Simulation summary

[HSE06] ZrSnSe4 (zirconium tin selenide), atomically thin sheet: VBM depth below vacuum = 6.33 eV
[PBE] hcp Fe (P63/mmc), +3% uniaxial strain along [11-20], other dimensions held (remark: doubtful): avg. NN distance rNN = 2.413 Å, d_min(Fe–first shell) = 2.413 Å, first-shell Fe bond distance (max.) = 2.532 Å
[PET-OMat-S (machine-learned potential)] Fe-Co-Ni compound FeCo2Ni (P-6m2, no. 187): incompressibility = 150 GPa
[WC] antifluorite dipotassium telluride: CBM effective mass = 0.30 m_e
[PBEsol] LiInF2 (lithium indium fluoride) (P4/mmm, no. 123) (remark: without LO-TO splitting): highest-frequency Γ mode without LO–TO splitting = 181 cm^-1
[HSE06] ordered GaSe0.5S0.5, atomically thin sheet (remark: doubtful): VBM depth below vacuum = 6.70 eV
[PBE] Ta-W-Ag compound Ta3W4Ag (Pm, no. 6), +0.5% [010] uniaxial strain: average volume per atom = 17.0 A^3/atom
[PBEsol] V-Mn-Al compound VMn2Al (P4_2/mmc, no. 131) (remark: doubtful: the average over energy may be far from the value at the Fermi level itself, and can even change the other way): spin polarization near the Fermi level = -67.43 %
[PBEsol] SnGe (P63/mmc): average volume per atom = 23.3 A^3/atom
[MACE-MPA-0 (machine-learned potential)] SrAl2ZrO6 (strontium aluminum zirconium oxide) (I-42m, no. 121): lowest Γ-point phonon frequency excluding acoustic modes (imaginary reported as negative) = -240.1 cm^-1
[r²SCAN] CuPt-ordered In0.5Ga0.5Sb: incompressibility = 47 GPa
[PBE] L12 ScGa3: average volume per atom = 17.5 A^3/atom; vs expt.: volume 17.17 Å³/atom (diffraction)